[r2SCAN] KLiBe₂Sb₂ (space group P3̄m1, trigonal): volume = 22.1 Å^3/atom
[PBEsol] YCoSi (space group P4/nmm, tetragonal): volume = 16.8 Å^3/atom
[GFN1-xTB (tight binding)] In₄P₃As (space group Amm2, orthorhombic): volume = 26.9 Å^3/atom
[r2SCAN] Ga5PAsSb3 (space group R3m), +0.5% uniaxial strain along [11-20]: volume = 25.9 Å^3/atom
[SOGGA] ScMo₅ (space group P4/mmm, tetragonal): volume = 15.9 Å^3/atom
[HSE06+D3(BJ)] WSeTe (space group Pm): volume = 21.4 Å^3/atom
[PBEsol+D3(BJ)] hexagonal Na3Sb (space group P63/mmc): volume = 26.9 Å^3/atom; vs experimental value: volume 29.48 Å³/atom (diffraction)
[PBEsol] Au₃Ni (space group P6₃/mmc, hexagonal): volume = 15.4 Å^3/atom
[PBEsol] InAl3N4 (space group Amm2), -0.8% uniaxial strain along [100]: volume = 11.6 Å^3/atom
[HSE06] FrRb₂Ag₃Bi₂ (space group R3̄m, rhombohedral): volume = 37.7 Å^3/atom
[r2SCAN] Mg₂NbPd₂Au (space group I4/mmm, tetragonal): volume = 16.2 Å^3/atom
[rev-vdW-DF2] BiGaO₃ (space group Cm, monoclinic): volume = 13.1 Å^3/atom
[vdW-DF3-opt1] Pd2Cd5Cu (space group Cmmm): volume = 17.2 Å^3/atom
[GAM] Sr2SbAsH2 (space group Pm): volume = 26.0 Å^3/atom
[HSE03] Ga₅N₂As₃ (space group R3m, rhombohedral), at a pressure of 3 GPa: volume = 17.5 Å^3/atom
[r2SCAN] NbMo₃Ru₄ (space group P6̄m2, hexagonal): volume = 14.9 Å^3/atom